Simulation summary

| formula | space group | system | functional | remark | result | experimental value |
|---|---|---|---|---|---|---|
| monoclinic ordered FeTe0.5Se0.5S | No. 6 | +1% equibiaxial strain in (100) | r²SCAN | - | V/N 17 Å^3/atom | - |
| orthorhombic UIrSi | No. 62 | - | HSE06 | - | magnetic moment per atom 0.7 μ_B/atom | - |
| rhombohedral CaAgCl6 | No. 166 | - | LDA | - | formation energy -1.2 eV/atom | - |
| hexagonal KBaSb | No. 189 | - | AM05 | - | K0 24 GPa | - |
| rhombohedral boron subphosphide (B6P) | No. 166 | - | r²SCAN | - | V/N 9 Å^3/atom | - |
| rhombohedral SbInF6 | No. 148 | - | r²SCAN | - | V/N 16 Å^3/atom | - |
| cubic TaMoNiAl | No. 216 | under uniaxial strain of +1.5% in the [001] direction, other dimensions fixed | TPSS | - | electronic density of states near the Fermi level (within about 0.2 eV) 0.479 states/eV per atom; mean magnitude of the group velocity on the Fermi surface 2.203 10⁵ m/s; strain energy 2.705 meV atom⁻¹; σ (uniaxial, tension positive) 4.145 GPa | - |
| trigonal Fe3Pt2 | No. 164 | - | MACE-MPA-0 (machine-learned potential) | without LO-TO splitting | highest phonon wavenumber at q = 0 (without LO–TO splitting) 234 1/cm | - |
| orthorhombic SrPd2AsP3 | No. 44 | +1.6% equibiaxial strain in (010) | r2SCAN+SOC | - | V/N 21 Å^3/atom | - |
| Ti2Ir4Ni2B | I4/mmm | - | PBEsol | - | C33 391.0 GPa; C44 88.54 GPa; Poisson's ratio from the Hill-averaged bulk and shear moduli 0.327; aggregate compressional wave velocity VP 5.403 km/s; aggregate shear-wave velocity VS 2.739 km/s; θD^el 391.5 K | - |
| cubic TaNi | No. 221 | - | HISS | - | computed electronic band gap 0.0 eV | - |
| rhombohedral Bi3PTe6 | No. 160 | - | PBEsol0 | - | computed Eg (direct) 0.909 eV | - |
| rhombohedral Cd2Sn2ZnSe5 | No. 160 | - | LDA | - | electronic density of states near the Fermi level (within about 0.2 eV) 0.101 states/eV per atom | - |
| Cu4Ag2Al9 | C2/m | +1.5% uniaxial strain along [010], other dimensions held | r²SCAN | - | computed electronic band gap 0.0 eV | - |
| wurtzite cadmium telluride | - | - | Stillinger-Weber (force field) | without LO-TO splitting | highest phonon wavenumber at q = 0 (without LO–TO splitting) 204 1/cm | CdTe (F-43m): highest zone-centre phonon = 141 cm⁻¹ (Raman scattering) |
| monoclinic Ba2Cu2Cd2O5 | No. 12 | - | PBEsol | - | aggregate shear-wave velocity VS 2.037 km/s; θD^el 277.0 K | - |
| AgSb2Br12 | P-1 | - | r2SCAN+D3(BJ)-ATM+SOC | - | electronic density of states near the Fermi level (within about 0.4 eV) 0.457 states/eV per atom | - |
| tetragonal SrZrSb | No. 139 | +3.6% equibiaxial strain in (001) | r²SCAN | - | length of lattice vector a 4.651 Å; c-axis lattice parameter 17.19 Å; D_calc 5.369 g cm⁻³; mean nearest-neighbour distance 3.206 Å; distance from antimony to the closest atom in its first coordination shell 3.107 Å; d_max from Sb to its first coordination shell 3.598 Å | - |
| C2H4N2Se2 | P21/c | - | HSE06+D3 | - | electron band mass 1.06 m0 | - |
| orthorhombic MgV2O4 | No. 63 | ISPIN = 1 | HSE12s | doubtful: it includes the strain energy of another functional's geometry | ΔE with respect to the FM-initialized state 1831 meV per V atom | - |
| cubic MgRh2S4 | No. 227 | - | r²SCAN | - | D_calc 4.609 g cm⁻³; mean nearest-neighbour distance 2.393 Å; length of lattice vector a 10.11 Å; average Mg-site bond length (4 nearest neighbors) 2.456 Å | - |
| tetragonal Sr2CaNBi | No. 123 | - | HSE06 | - | reciprocal of the direction-averaged inverse hole effective mass 0.164 m0 | - |
| tetragonal K2MnBr4 | No. 139 | - | PBEsol | not the ground state | formation energy -1.4 eV/atom | - |
| rhombohedral Sc4AuNi2Zn | No. 166 | - | HSE06 | - | computed electronic band gap 0.0 eV | - |
| TiMnCo4Pb2 | P4/nmm | - | SevenNet-0 (machine-learned potential) | - | V/N 15 Å^3/atom | - |
| Cu4In3Sn3Sb2 | R3m | on the lattice of Au4In3Sn3Sb2 | HSE03 | - | computed electronic band gap 0.0 eV | - |
| triclinic silicon dioxide (SiO2) | No. 1 | under uniaxial strain of +2% in the [100] direction, other dimensions fixed | r²SCAN | - | electron band mass 0.58 m0 | SiO2 (amorphous): electron mass = 0.5 m_e (film, tunnelling effective mass, thermally grown thin oxide, Fowler-Nordheim tunnelling) |
| FeRhPdMn | I-4m2 | - | r2SCAN-L | - | magnetic moment per atom 0.1 μ_B/atom | - |
| monoclinic K2NbCl2Br4 | No. 12 | - | r²SCAN | - | distance from potassium to the closest atom in its first coordination shell 3.242 Å; d_max from K to its first coordination shell 3.740 Å | - |
| monoclinic CdHg2S3 | No. 9 | - | LDA | - | V/N 24 Å^3/atom | - |
| trigonal praseodymium oxysulfide (Pr2O2S) | No. 164 | - | r²SCAN | doubtful: so small a gap may close between the k-points | computed electronic band gap 0.1 eV | - |
| tetragonal Ni2CuSn | No. 123 | - | PBEsol | - | electronic density of states near the Fermi level (within about 0.2 eV) 0.544 states/eV per atom; mean magnitude of the group velocity on the Fermi surface 4.704 10⁵ m/s; Hill shear modulus 67.79 GPa; E_VRH 179.8 GPa; C11 239.9 GPa; C12 129.6 GPa | - |